Calculated properties

Ti2CSi [Pmc21] / DFT (PBEsol) (remark: without LO-TO splitting) / highest-frequency Γ mode without LO–TO splitting: 519 cm^-1
KRuSe<sub>2</sub> [R3m] / DFT (PBEsol) / θ<sub>D</sub> from the mean sound velocity: 254.3 K
TiTa2V3N6 [P3m1] / DFT (PBEsol) (remark: doubtful) / electron-phonon resistivity at 300 K: 36.7 μΩ-cm
KAgGeCl<sub>6</sub> [F-43m] / DFT (PBEsol) / lowest optical phonon frequency at Γ (imaginary shown as negative): -106.9 cm^-1
Ba<sub>2</sub>LaFeO<sub>6</sub> [Fm-3m], lattice parameters set to Ba<sub>2</sub>ScFeO<sub>6</sub> values / LAK / magnetic moment per atom: 0.30 μ_B/atom
VNi<sub>2</sub> [I4/mmm] / HSE06 hybrid DFT / V/N: 11.2 A^3/atom; vs experiment: VNi2 (Immm): volume 11.57 Å³/atom (diffraction)
MgSiO<sub>3</sub> (magnesium metasilicate) [Ibam] / r2SCAN meta-GGA (remark: without LO-TO splitting) / highest-frequency Γ mode without LO–TO splitting: 1122 cm^-1; vs experiment: MgSiO3 (R-3): highest zone-centre phonon 802 cm⁻¹ (powder, 293 K, Raman spectroscopy)
ZnSiO<sub>3</sub> (zinc metasilicate) [P-1] / DFT (PBEsol) / lowest optical phonon frequency at Γ (imaginary shown as negative): 76.43 cm^-1 / mean high-frequency relative permittivity: 3.003 / orientationally averaged refractive index in the long-wavelength limit: 1.733; vs experiment: ZnSiO3 (amorphous): refractive index 1.65 (at 589 nm)
BiSeBr [P21/m], +2.25% shear strain between [010] and [100] / rVV10 / E<sub>strain</sub>: 0.400 meV/atom / shear stress: 0.174 GPa
TaRh<sub>2</sub>Cu [Fm-3m] / optB86b-vdW / density of states within about 0.2 eV of the Fermi energy: 0.267 states/eV per atom / average band velocity magnitude at E<sub>F</sub>: 4.649 10⁵ m/s
1T-NbTe2 [P-3m1], -1.5% uniaxial strain along [1-100] / SCAN / density of states within about 0.2 eV of the Fermi energy: 0.632 states/eV per atom / average band velocity magnitude at E<sub>F</sub>: 4.598 10⁵ m/s
D022 VPt<sub>3</sub> [I4/mmm] / DFT (PBEsol) / magnetic moment per atom: 0.12 μ_B/atom; vs experiment: saturation moment per atom 0.025 μB (4.2 K, high-field magnetization to 150 kOe)
FeCo<sub>3</sub>Pt<sub>2</sub> [P2/m] / PET-OMat-S (machine-learned potential) / V/N: 12.8 A^3/atom
ordered Mg<sub>0.6</sub>Zn<sub>0.4</sub>O [R-3m] / r2SCAN meta-GGA / electron band mass: 0.32 mₑ
Ta2Co [I4/mcm] / TPSS / density of states within about 0.2 eV of the Fermi energy: 0.835 states/eV per atom
Cd<sub>4</sub>SbAsBr<sub>2</sub> [I-4], lattice parameters set to Cd<sub>4</sub>SbAsI<sub>2</sub> values / PET-OMat-S (machine-learned potential) / lowest optical phonon frequency at Γ (imaginary shown as negative): -28.82 cm^-1